Calculated properties

r²SCAN run on CoNi2InSb (space group P3m1) finished: mean atomic volume = 15.3 Å³/atom
GGA-PBEsol run on LuNbO4 (space group I41/amd), at 6 GPa finished: static relative permittivity = 14.0 [experimental value: LuNbO4 (C2/c) at ambient pressure: static permittivity = 17.4 (ceramic, microwave frequency (GHz))]
PET-OMat-S (machine-learned potential) run on Y2AlSi2 (space group Immm) finished: E_form = -0.74 eV per atom
r²SCAN run on AgMg2GaO4 (space group I-42m), [001], [100] shear strain component = +3.38% finished: lowest Γ-point phonon frequency excluding acoustic modes (imaginary reported as negative) = 88.85 cm-1
GGA-PBEsol run on Pt2Ge2TeS (space group P2_1), under an applied pressure of 5 GPa (remark: without LO-TO splitting) finished: top zone-centre optical mode = 311 cm-1
PET-MAD-S 1.6 (machine-learned potential) run on Na2PbS2 (space group P-3m1) finished: bulk modulus B = 40 GPa
GGA-PBEsol run on Ga2Al3P3As2 (space group R3m) finished: E_form = -0.45 eV per atom
B3LYP+SOC run on Mg2As2S4BrCl (space group Cm), on the lattice of Mg2Sb2S4BrCl finished: computed VBM–CBM gap = 2.09 eV
SCAN run on Ba4TeO3 (space group Pm-3m) (remark: doubtful: it includes the strain energy of another functional's geometry) finished: E_form = -2.08 eV per atom
GGA-PBEsol run on PtCo2Pd (space group P4mm), in the unit cell of FeCo2Pd finished: average DOS within approximately ±0.2 eV of the Fermi level = 0.958 states/eV per atom, average Fermi velocity = 3.810 10⁵ m/s, spin polarization ratio near the Fermi energy = -40.14 %, highest spin magnetic moment among all atomic sites = 1.791 Bohr magnetons
r²SCAN run on wolframite-type InVO4 (space group P2/c), ε_biax = +1.5% in the (001) plane finished: mean atomic volume = 11.2 Å³/atom [experimental value: unstrained InVO4 (Cmcm): volume = 13.53 Å³/atom (diffraction)]
DFT-LDA run on V3In (space group Pm-3n), in the unit cell of Ta3In finished: average DOS within approximately ±0.2 eV of the Fermi level = 1.978 states/eV per atom, spin polarization ratio near the Fermi energy = -21.89 %, highest spin magnetic moment among all atomic sites = 0.354 Bohr magnetons
GGA-PBEsol run on MnGa4 (space group Im-3m), under an applied pressure of 8 GPa finished: computed VBM–CBM gap = 0.00 eV [experimental value: MnGa4 (Im-3m) at ambient pressure: band gap = 0 eV (a metal, no gap)]
v2-sregTM run on NiPd5 (space group Cmmm) finished: computed VBM–CBM gap = 0.00 eV
CAM-B3LYP run on Cs2AuH5 (space group I4mm) finished: computed direct band gap = 5.047 eV
HSE run on MgZn3S2Te2 (space group C2), +1.6% strain applied along the [100] axis finished: first-shell Te bond distance (max.) = 2.770 Å, average Poisson strain = -0.523 %
r2SCAN+D3(BJ) run on ZrSe2 (space group R-3m), in the unit cell of ZrS2 finished: mean nearest-neighbour (NN) spacing = 2.651 Å, average of the 3 shortest interatomic distances from the Se site = 2.651 Å
GGA-PBEsol run on Cu2SnGaP4 (space group I-4) finished: E_form = -0.03 eV per atom
GGA-PBEsol run on Ca2AlNbO6 (space group Fm-3m) finished: arithmetic mean of the Voigt and Reuss shear moduli = 107.4 GPa, polycrystalline Young's modulus (Hill) = 269.9 GPa, C11 = 339.8 GPa, C12 = 107.3 GPa, C44 = 101.9 GPa, maximum zone-centre vibrational frequency of the computational cell = 892.8 cm-1
r2SCANh run on NaCu2PSe4 (space group I-42m) finished: computed VBM–CBM gap = 1.95 eV
evGW@r2SCAN run on InGa3N4 (space group R3m), [1-100], [11-20] shear strain component = +1.5% finished: computed direct band gap = 1.790 eV [experimental value: InGa3N4 (alloy, P63mc): band gap = 2.55 eV (film, 105 nm, 295 K, optical transmission)]
r2SCAN+D3(BJ) run on In2Br4ICl (space group Cm) finished: lowest Γ-point phonon frequency excluding acoustic modes (imaginary reported as negative) = 52.32 cm-1
GGA-PBEsol run on TaNi2Cu (space group Pmmm) finished: lowest Γ-point phonon frequency excluding acoustic modes (imaginary reported as negative) = 109.5 cm-1
r²SCAN run on RuPt (space group P4/mmm), [100], [001] shear strain component = +6.75% finished: lowest Γ-point phonon frequency excluding acoustic modes (imaginary reported as negative) = 124.3 cm-1
revTPSS run on MgCu2GeTe3Se (space group Cm) (remark: doubtful: it includes the strain energy of another functional's geometry) finished: excess enthalpy over a mechanical mixture of I-42m MgCu2GeSe4 and I-42m MgCu2GeTe4 = 6.895 meV atom⁻¹
EAM (force field) run on Zr2PdPt3Al2 (space group P3m1) (remark: doubtful: it relaxed to a cell whose proportions differ from the given one's by over 8%) finished: lowest Γ-point phonon frequency excluding acoustic modes (imaginary reported as negative) = 43.79 cm-1
rev-vdW-DF2 run on AgAu2TeSe3I (space group Cm), +3% strain applied along the [001] axis (remark: doubtful: it relaxed to a cell whose proportions differ from the given one's by over 8%; without LO-TO splitting) finished: top zone-centre optical mode = 203 cm-1
r²SCAN run on Si2CGe (space group Fmm2) finished: average DOS within approximately ±0.2 eV of the Fermi level = 0.035 states/eV per atom
GGA-PBEsol run on CuPt (space group P4/mmm) finished: average DOS within approximately ±0.2 eV of the Fermi level = 1.062 states/eV per atom, average Fermi velocity = 3.752 10⁵ m/s
PET-OMat-S (machine-learned potential) run on SrPbTe2 (space group R-3m) finished: mean atomic volume = 37.0 Å³/atom
GGA-PBEsol run on La2SnGe (space group Pm) finished: mean atomic volume = 28.5 Å³/atom
B1WC run on cubic CaSiO3 perovskite (space group Pm-3m) (remark: without LO-TO splitting) finished: top zone-centre optical mode = 759 cm-1